First-principles data

PBEsol run on wurtzite GaSb (P63mc), +1% biaxial strain in the (10-10) plane (remark: without LO-TO splitting) finished: highest zone-center phonon = 218 cm⁻¹; vs experiment: unstrained GaSb (zinc blende, F-43m): highest zone-centre phonon 225.6 cm⁻¹ (Raman scattering)
revTPSS run on TiZnNd2O6 (P4/mmm, No. 123), 15 GPa (remark: doubtful: the cells may be in different spin or electronic states, so their differences needn't come from the stated change) finished: magnetic moment = 0.6 μB per atom
PBE run on AlGaPSb (Pmm2, No. 25) (remark: without LO-TO splitting) finished: highest zone-center phonon = 380 cm⁻¹
PBEsol run on Hg3Cd2MgS6 (P3m1, No. 156) finished: calculated band gap = 0.2 eV
PBE run on Fe2Co4PbSi (R-3m), -1% biaxial strain in the (0001) plane finished: density of states within about 0.2 eV of the Fermi level = 0.607 states/eV per atom, spin polarisation near the Fermi level = -21.49 %, largest spin moment on one atom = 2.709 μB, energy relative to the unstrained cell = 1.939 meV/atom, mean in-plane stress, positive in tension = -2.418 GPa
PET-OMat-S (machine-learned potential) run on AlIn2Sc2N5 (I4mm, No. 107) finished: lowest optical phonon at the zone centre (negative if imaginary) = -190.3 cm⁻¹
LDA run on SnSb2Te4, two-dimensional crystal finished: ionization energy = 4.9 eV
PET-OMat-S (machine-learned potential) run on CoTi2Al (R3m) (remark: without LO-TO splitting) finished: highest zone-center phonon = 286 cm⁻¹
GW (G0W0 from PBE) run on zincblende aluminium phosphide, +1.6% uniaxial deformation along [110], cell otherwise fixed finished: calculated band gap = 2.3 eV; vs experiment: unstrained AlP (zincblende, F-43m): band gap 2.45 eV (298 K, indirect)
PET-MAD-S 1.6 (machine-learned potential) run on ordered Ta0.5Nb0.5W (Pmmm, No. 47) finished: volume = 17 Å³ per atom
r2SCAN run on Co2PBi (P-6m2, No. 187) finished: density of states within about 0.2 eV of the Fermi level = 0.387 states/eV per atom, mean Fermi velocity = 5.291 10⁵ m/s
PBE run on AlGa3InSb5 (Imm2, No. 44), (001) plane strained biaxially by +1.2% finished: mean in-plane stress, positive in tension = 0.775 GPa
PBEsol run on Ti4CN3 (Pmmm, No. 47) finished: longest distance from Ti to its first shell of neighbours = 2.126 Å
PBEsol run on alpha-titanium, 16 GPa finished: resistivity times mean free path, ρλ (in the basal plane) = 11.60 10⁻¹⁶ Ω m², resistivity times mean free path, ρλ (along c) = 8.330 10⁻¹⁶ Ω m²
r2SCAN+D3(BJ) run on H12CuGeN2O6 (P-1, No. 2), at the lattice parameters of H12CuSnN2O6 finished: calculated band gap = 1.6 eV
PBEsol run on ordered NbAs0.5P0.5 (Imm2, No. 44), (001) plane strained biaxially by -2.25% finished: volume = 16 Å³ per atom